Calculated properties

PBE+D3(BJ) gives ReMo3S4Se4 (P3m1, trigonal) (-0.75% (0001) biaxial strain) a lattice strain perpendicular to the (0001) planes of 0.294 %.

GGA-PBE gives KLaSn$_2$O$_6$ (No. 38) a longest center-to-vertex distance in the K coordination polyhedron of 3.118 Å.

r2SCAN meta-GGA gives Ba2SrTi3O9 (Cmmm) (+1.6% uniaxial strain along [100]) a directionally averaged hole effective mass (harmonic mean) of 1.243 m_e, a strain energy of 2.758 meV/atom and a σ (uniaxial, tension positive) of 4.642 GPa.

HSE06+SOC predicts that ScInN$_2$ (No. 166) (ε$_{biax}$ = +3% in the (11$\bar{2}$0) plane, all other strains zero) has a calculated energy gap of 2.72 eV.

HSE06@PBE gives Al$_2$PAs (No. 156) a calculated direct gap E$_g$,dir of 2.605 eV.

MACE-MPA-0 (machine-learned potential) predicts that Li$_3$Zn (No. 225) has a frequency of the lowest Γ-point optical mode (negative values denote imaginary frequencies) of 154.6 cm⁻¹.

HSE06 hybrid DFT gives GeSiO4 (Cm) (Cm order with 25% unlike pairs) (remark: doubtful: it includes the strain energy of another functional's geometry) a relative energy vs. the Cm ordering with 75% heteroatomic pairs of 0.557 meV/atom.

PET-OMat-S (machine-learned potential) predicts that 14H-silicon carbide (biaxial ε$_∥$ = +1%, (0001) plane) has a cell volume per atom of 10.7 Å³/atom. As measured, unstrained SiC (P3m1) has a volume of 10.35 Å³/atom (diffraction).